First-principles data

crystal  space group  case  method  calculated Eg^dir [eV]  measured
zinc-blende SiGe  F-43m  -  SCAN  2.109  -
CdZnS₂  P3m1  -4.5% equibiaxial strain in (0001)  GGA-PBE  1.069  -
WMoO6  Imma  at 4 GPa  HSE06@PBE  1.818  -
Ruddlesden-Popper Sr2HfO4  I4/mmm  +0.8% biaxial strain in the (100) plane  HSE06@PBE  5.480  -
Na₂Zn₃Te₄  P4̄3m  -0.5% equibiaxial strain in (111)  HSE06@PBE  1.892  -
AlB2N3  Amm2  -  PBE0@PBE  5.194  -
MgGeN₂  P3m1  -  GW (G0W0 from PBE)  1.003  MgGeN2 (Pna21): band gap = 4.28 eV (film, optical transmittance)
ZrSeTe  -  two-dimensional structure  HSE  1.385  -
Y₃In₅N₈  Cmm2  +1.2% equibiaxial strain in (001)  rVV10  1.046  -
GeBiSb₃Te₇  P3m1  +0.75% equibiaxial strain in (0001)  r²SCAN+rVV10  0.441  -
Ga₇AlP₃As₅  Pm  +1% equibiaxial strain in (001)  HSE06@PBE  1.650  -
MgIn₂H₈  P3̄m1  -  GW (G0W0 from PBE)  5.666  -